First-principles data

When CdGeO₆Te (#149) is calculated with DFT (r2SCAN), the a-axis length is 5.054 angstrom, the c is 4.883 angstrom, the density is 6.282 g/cm3 and the average nearest-neighbor distance is 1.953 angstrom.
When CuCdHgGaTe4 (I-4) is calculated with B1WC, the calculated minimum vertical band gap is 0.823 eV.
When 1T-PtS2 (P-3m1) (+4.5% shear strain between [11-20] and [0001]) is calculated with optB88-vdW, the strain-induced change in total energy is 3.030 meV/atom and the stress in shear is 1.121 GPa.
In experiments on SnNb2O6 (C2/c), a = 17.12 Å (film, 20 nm, X-ray diffraction, on the paper's own axes). We ran DFT (r2SCAN) on SnNb2O6 (C2/c) and found that its a-axis length is 17.17 angstrom, its length of lattice vector b is 4.890 angstrom, its c is 5.585 angstrom, its density is 5.674 g/cm3 and its lattice angle β of the conventional cell is 91.39 °.
When Fe₄MnPt₃ (#6) is calculated with hybrid DFT (HSE06) (remark: doubtful: it includes the strain energy of another functional's geometry), the formation energy from the elements is -0.18 eV/atom.
We ran DFT (r2SCAN) on ordered Ta₀.₅Nb₀.₅Pd₂ (#65) ((001)-plane biaxial strain: -1%) and found that its distance from Nb to its farthest first-shell neighbor is 2.806 angstrom and its relative change in the (001) interplanar spacing is 0.688 %.
When FeGeRhTi (#216) is calculated with WC, the DOS near E_F (about ±0.2 eV) is 0.550 states/eV per atom, the mean Fermi velocity ⟨v_F⟩ is 2.109 10⁵ m/s, the spin polarisation of the electronic states near the Fermi level is 97.07 % and the maximum site-projected spin moment is 0.974 Bohr magnetons.
We ran PET-OMat-S+D3(BJ) (machine-learned potential) on As₂CaMgRb₂ (#115) and found that its bulk modulus B_0 is 26 GPa.